First-principles data

- cubic Mn2Hg2O7 [#227]: r2SCAN formation energy from the elements -1.1 eV/atom
- rhombohedral Hf2YN2 [#166]: r2SCAN formation energy from the elements -1.6 eV/atom
- BaThCuZnSi2 [P21/m]: r2SCAN formation energy from the elements -0.5 eV/atom
- trigonal Rb3Ba70B24O72P23 [#164]: r2SCAN formation energy from the elements -2.5 eV/atom
- tetragonal ThMo2O8 (thorium molybdate) [#124]: r2SCAN formation energy from the elements -2.7 eV/atom [experimental value: ThMo2O8 (phase not stated): formation enthalpy = -2742.2 kJ/mol, or -2.5837 eV/atom (298.15 K, solution calorimetry)]
- CdAl2O4 [Pnma]: r2SCAN formation energy from the elements -2.7 eV/atom [experimental value: CdAl2O4 (Fd-3m): formation enthalpy = -1917 kJ/mol (298 K, Kubaschewski's thermochemical tables)]
- trigonal In2Ta2Zr2C3 [#164]: r2SCAN formation energy from the elements -0.6 eV/atom
- cubic Laves phase Co2Lu: r2SCAN formation energy from the elements -0.2 eV/atom